r²SCAN gives MgInF5 (C2/c) a volume of 14.3 Å³/atom.
r²SCAN gives Cu8Sn3VSe4S8 (Cm) a volume of 20.5 Å³/atom.
r2SCAN+rVV10 gives Ag2HgGeS4 (Pc) a volume of 22.8 Å³/atom.
r²SCAN gives MgSO4 (Pnma) a volume of 11.3 Å³/atom. Experiment gives MgSO4 (Pnma) a volume of 11.39 Å³/atom (300 K, diffraction).
r²SCAN predicts that LiNb5O8 (P2_1/c) has a volume of 13.4 Å³/atom.
r2SCAN+rVV10 gives α-PbO (P4/nmm) a volume of 19.8 Å³/atom. Experiment gives it a volume of 19.64 Å³/atom (2 K, diffraction).
r2SCAN+rVV10 gives Zn3SeS2 (Cmc2_1) a volume of 20.3 Å³/atom.
r2SCAN+rVV10 gives C2O2N2Br2 (P2_1/c) a volume of 18.2 Å³/atom.
r²SCAN gives KY(SeO4)2 (I-4) a volume of 12.9 Å³/atom.
r²SCAN predicts that Ca2Au15Sn2 (R-3m) has a volume of 20.2 Å³/atom.
r2SCAN+rVV10 predicts that ZnAl4As4Se (R3m) has a volume of 22.7 Å³/atom.
r2SCAN+rVV10 predicts that Ca3MgSe4 (Cmmm) has a volume of 24.4 Å³/atom.
r²SCAN predicts that Pd3Cu13 (Amm2) has a volume of 12.2 Å³/atom.
HSE predicts that AgZn2O(BO3) (P2_1/c) has a volume of 13.4 Å³/atom.
r2SCANh predicts that Y27BN26 (Fm-3m) (NSP calculation) has a volume of 14.8 Å³/atom.
HSE gives Zn2VO4 (Imma) a volume of 10.6 Å³/atom.